DFT results

Mn$_{5}$O$_{8}$ (C2/m, No. 12) by hybrid DFT (HSE06) → volume per atom 10.4 Å³/atom [experiment: volume = 10.42 Å³/atom (diffraction)]
Tl$_{2}$ThTe$_{3}$ (C2/m, No. 12) by r2SCAN+rVV10 → volume per atom 36.9 Å³/atom
Nb$_{3}$VO$_{8}$ (Cm, No. 8) by DFT (r2SCAN) → volume per atom 13.4 Å³/atom
CaZr(BO$_{3}$)$_{2}$ (R$\bar{3}$, No. 148) by DFT (r2SCAN) → volume per atom 11.3 Å³/atom
Na4BaSb2 (R-3m) by r2SCAN+rVV10 → volume per atom 31.1 Å³/atom
La$_{2}$PbTe (R$\bar{3}$m, No. 166) by r2SCAN+rVV10 → volume per atom 35.3 Å³/atom
RbTi$_{3}$Bi$_{5}$ (P6/mmm, No. 191), no spin by r2SCAN+rVV10 → volume per atom 29.5 Å³/atom
V$_{4}$Mo$_{2}$O$_{13}$ (P1, No. 1) by r2SCAN+U → volume per atom 12.4 Å³/atom
Mg$_{5}$Se$_{4}$S (Immm, No. 71) by r2SCAN+rVV10 → volume per atom 19.7 Å³/atom
YTh$_{2}$Si$_{2}$ (P4/mbm, No. 127) by DFT (r2SCAN) → volume per atom 25.2 Å³/atom
AsP (R3m, No. 160) by r2SCAN+rVV10 → volume per atom 27.1 Å³/atom
Fe3Ir4 (I4/mmm) by DFT (r2SCAN) → volume per atom 13.4 Å³/atom